First-principles data

Compound & Space group & Method & Remark & ω_max(Γ) [cm⁻¹] & measured \\
\hline
Rb3CrF7 & P4/mbm & r²SCAN+U & has imaginary modes; without LO-TO splitting & 646 & - \\
orthorhombic BaP4Te2 & #62 & r²SCAN+rVV10 & without LO-TO splitting & 497 & - \\
orthorhombic YMgAlS4 & #74 & r2SCAN & without LO-TO splitting & 392 & - \\
triclinic RbSnSe2S & #2 & r²SCAN+rVV10 & without LO-TO splitting & 349 & - \\
orthorhombic Ni5SnO4(BO3)2 & #62 & r²SCAN+U & without LO-TO splitting & 1342 & - \\
monoclinic GeSb4S7 & #11 & r²SCAN+rVV10 & without LO-TO splitting & 347 & - \\
monoclinic AlTa(PO4)2(SO4) & #9 & r2SCAN & without LO-TO splitting & 1362 & - \\
AuCrSnS3 & Cmcm & r2SCAN & without LO-TO splitting & 365 & - \\
MgCd4O5 & I-4 & r2SCAN & without LO-TO splitting & 517 & - \\
rhombohedral Sc7NCl12 & #148 & r2SCAN & has imaginary modes; without LO-TO splitting & 484 & - \\
cubic NbRhGe & #216 & r2SCAN & without LO-TO splitting & 243 & - \\
trigonal BaPdV2O8 & #147 & r2SCAN & without LO-TO splitting & 943 & - \\
rhombohedral Sr3InAlO6 & #167 & r2SCAN & without LO-TO splitting & 600 & - \\
Ba4LuRe2O12 & R-3m & r2SCAN & without LO-TO splitting & 835 & - \\
o-SiP & - & r²SCAN+rVV10 & without LO-TO splitting & 553 & highest zone-centre phonon 554 cm⁻¹ (polarised Raman) \\
monoclinic FeTiF6 & #5 & r²SCAN+U & has imaginary modes; without LO-TO splitting & 703 & - \\
orthorhombic In2GeS4 & #62 & r2SCAN & without LO-TO splitting & 342 & - \\
Hg3AsSe4I & P63mc & r²SCAN+rVV10 & without LO-TO splitting & 274 & - \\
monoclinic BaSr5O6 & #12 & r2SCAN & without LO-TO splitting & 430 & - \\
2H-CsNiF3 & - & r²SCAN+U & without LO-TO splitting & 460 & - \\
Ba2B2O5 & P-1 & r2SCAN & without LO-TO splitting & 1427 & - \\
Bi2CuScS5 & Cmc21 & r2SCAN & without LO-TO splitting & 331 & - \\
rhombohedral Lu2CCl2 & #166 & r²SCAN+rVV10 & without LO-TO splitting & 562 & - \\
orthorhombic La2Ni2Zn & #71 & r2SCAN & without LO-TO splitting & 179 & - \\